| Crystal | Space group | System | Functional | Remark | Result | lab value |
|---|---|---|---|---|---|---|
| SrAgAuAl3 | P63/mmc | - | DFT-PBEsol | - | longitudinal acoustic velocity (polycrystalline average) 4.679 km s⁻¹; isotropic aggregate V_S 2.661 km s⁻¹; Debye temperature from elastic constants 326.5 K | - |
| Sn3SSe3Te2 | P3m1, #156 | - | rVV10 | - | elastic stiffness coefficient c33 26.95 GPa; elastic stiffness coefficient c44 8.63 GPa; Poisson's ratio (Voigt–Reuss–Hill average) 0.330 | - |
| BeAg2TiS4 | I-42m | -1% uniaxial strain along [100] | DFT-HSE06 | - | calculated band gap E_g 1.96 eV | - |
| L12-ordered Pt3Co | - | +3.6% shear, axes [110] and [001] | HSE12s | - | density of states within about 0.2 eV of the Fermi energy 0.549 states/eV per atom; spin polarization near the Fermi level -9.30 %; largest local magnetic moment (spin contribution) 2.652 μB; strain energy per atom 7.170 meV atom⁻¹; shear stress τ 4.271 GPa | unstrained Pt3Co (Pm-3m): ordered moment = 1.64 μB (for Co, polarized neutron diffraction) |
| Ni3PdIn8 | Pm-3m | - | MS-PBEl | - | heat of formation -0.23 eV/atom | - |
| IrKTe2 | P63/mmc, #194 | - | DFT-PBEsol | - | compression modulus 47 GPa | - |
| GaAl5N3As3 | P3m1 | on the lattice of GaAl5N3P3 | LAK | - | density of states within about 0.4 eV of the Fermi energy 0.057 states/eV per atom | - |
| MgZnSeTe | Cc | - | PET-OMAD-S (machine-learned potential) | without LO-TO splitting | top zone-centre optical mode 281 cm-1 | - |